1. zinc-blende ZnS in F-43m, (110) surface, 17.0 Å film: DFT (LDA) electron affinity (EA) 3.91 eV [lab value: electron affinity 3.8 eV ((110) face, photoemission ionisation energy minus band gap)]
2. HfTi2N3 in P-3m1: DFT-PBEsol unit cell dimension a 3.060 Å, c 7.425 Å
3. HfSb2Sr in R-3m: DFT-r2SCAN unit cell dimension a 4.290 Å, c 22.66 Å
4. GeO3Pb in R3c, V_{Pb}⁰, 30-atom supercell, referenced to the pure elements: DFT-PBE formation energy 3.47 eV